1. Li2Mn2OS2 [Cmce]: a study of an altermagnet's splitting in HSE06 (with r²SCAN's k-mesh correction) mean altermagnetic splitting in HSE06 0.228 eV
2. Lu2Ru3Cd [P6_3/mmc]: DFT (r2SCAN) energy of formation -0.25 eV per atom
3. Cs2LiAlF6 [Fm-3m]: r²SCAN0 energy of formation -3.46 eV per atom
4. ZnFeF4 [Cmmm]: hybrid DFT (HSE06) band gap by HSE06 2.84 eV
5. MnOs3 [P6_3/mmc]: DFT (r2SCAN) largest atomic moment 3.36 μB, magnetisation 0.00 T, size of the spin polarisation at Fermi level 0.0 %, lead of parallel spins over the best other order -245 meV per magnetic atom
6. SrAl2SiN4 [Pc]: DFT (r2SCAN) net moment 0.00 μB per atom
7. CuVBr4 [P2/c]: r²SCAN+U+rVV10 density 4.70 g/cm³
8. ZnCoCr4O8 [F-43m]: r²SCAN+U net moment 0.21 μB per atom
9. NaSbSe2 [Fd-3m]: r²SCAN+rVV10 mass that the first step gives off as Se 26.1 %
10. KMgBr3 [Pm-3m]: G0W0 from r²SCAN, before the exciton theoretical band gap by G0W0, before the exciton 5.87 eV
11. HfPtZnGa4 [P4/mmm]: DFT (r2SCAN) net moment 0.00 μB per atom
12. Ti2RuSn [F-43m]: DFT-PBE largest atomic moment 1.16 μB, magnetisation 0.35 T, size of the spin polarisation at Fermi level 100 %, lead of parallel spins over the best other order 47 meV per magnetic atom
13. LaMnO3 [C2/c]: r²SCAN+U volume 12.1 Å³ per atom [measured: LaMnO3 (Pnma): volume 12.12 Å³/atom (diffraction)]
14. Fe2Mo3O12 [Pm]: PBE+U energy of formation -1.87 eV per atom [measured: Fe2Mo3O12 (P21/c): formation enthalpy -2937 kJ/mol, or -1.791 eV/atom]
15. NaVF3 [R3c]: r²SCAN+U largest atomic moment 2.27 μB, magnetisation 0.00 T, lead of parallel spins over the best other order -4 meV per magnetic atom
16. K2PdP2 [Cmcm]: DFT-PBE volume 27.2 Å³ per atom [measured: volume 26.05 Å³/atom (diffraction)]
17. AgYTe2 [R-3m]: DFT (r2SCAN) shear modulus 14 GPa, Young's modulus 39 GPa
18. Mn(NH3)Te [P2_1/m]: r²SCAN+rVV10 volume 17.5 Å³ per atom
19. KAgS [Cmcm]: DFT (r2SCAN) density 3.71 g/cm³, energy above competing phases 11 meV/atom, cohesive energy 3.02 eV/atom
20. PdF2 [I41/amd]: r²SCAN linear response magnon bandwidth by linear response 180 meV, Curie-Weiss temperature by linear response -498 K
21. CsScHfO4 [P-1]: DFT (r2SCAN) theoretical band gap 4.56 eV
22. KOsO4 [I-4]: DFT (r2SCAN) energy of formation -1.40 eV per atom
23. Rb2NaGdCl6 [I4/m]: r²SCAN+rVV10 (remark: the crystal is unstable) energy of hydrolysis to HCl 0.18 eV per H₂O
24. Bi2Fe4O9 [Pbam]: r²SCAN+rVV10 volume 13.3 Å³ per atom [measured: volume 13.43 Å³/atom (diffraction)]
25. RbFeSiO4 [Cm]: r²SCAN+U density 3.25 g/cm³
26. La2FeVO6 [P21/c]: r²SCAN+U net moment 0.00 μB per atom
27. ThGeO4 [I41/a]: DFT (r2SCAN) net moment 0.00 μB per atom
28. PbMo2O7 [Cmc2_1]: DFT (r2SCAN) volume 13.1 Å³ per atom
29. LuPdAs [P-62m]: DFT (r2SCAN) net moment 0.00 μB per atom
30. RaHgPb [P6_3mc]: DFT (r2SCAN) volume 37.8 Å³ per atom
31. Th2Ni2I [P6_3/mmc]: PBEsol, at 300 K with vibrations volume at 300 K with vibrations by PBEsol 24.70 Å³ per atom
32. Cs2TlCuF6 [C2/m]: DFT (r2SCAN) largest atomic moment 0.73 μB, magnetisation 0.00 T, lead of parallel spins over the best other order -8 meV per magnetic atom